Calculated properties

Calculations on Co₂GaY₃ (P4/mmm, No. 123) ((001) plane strained biaxially by -0.75%) with r2SCAN yield a volume of 20.6 Å³/atom.

Calculations on Ru₂Si (Fm3̄m, No. 225) with r²SCAN+rVV10 yield a volume of 14.5 Å³/atom.

Experiment gives ZnSe (P63mc) a volume of 22.39 Å³/atom (diffraction). Calculations on wurtzite ZnSe (P63mc) with PET-OMAD-S+D3(BJ) (machine-learned potential) yield a volume of 21.7 Å³/atom.

Calculations on L12 Pd₃Pt with PET-OMat-S (machine-learned potential) yield a volume of 15.3 Å³/atom.